Computed values

MgCaH4 (Cmc21, No. 36) / r2SCAN meta-GGA / volume: 11.2 Å^3/atom
PNH3Cl3 (P21/m) / r2SCAN+rVV10 / volume: 16.0 Å^3/atom
AgAl3S5 (P1) / r2SCAN+rVV10 / volume: 21.2 Å^3/atom
C5H4OS2 (P21, No. 4) / r2SCAN+D4 / volume: 12.6 Å^3/atom
CuBaTlS3 (Cmcm, No. 63) / r2SCAN meta-GGA / volume: 23.4 Å^3/atom
CrAlO3 (R3c, No. 161) / r2SCAN meta-GGA / volume: 9.1 Å^3/atom
Zn2Ir11W7 (Pmm2, No. 25) / DFT (PBE) / volume: 14.9 Å^3/atom
ZnLuSi (P63/mmc, No. 194) / r2SCAN meta-GGA / volume: 18.3 Å^3/atom
AlF3 (Cmmm) / r2SCAN meta-GGA / volume: 12.4 Å^3/atom; vs lab value: AlF3 (R-3c): volume = 10.92 Å³/atom (diffraction)
Hg2CoTaO6 (R-3) / r2SCAN meta-GGA / volume: 11.2 Å^3/atom
BiAu2La2 (P4/mbm, No. 127) / DFT (PBE) / volume: 28.0 Å^3/atom
Ag2BaSiSe4 (I222) / HSE06 hybrid DFT / volume: 26.5 Å^3/atom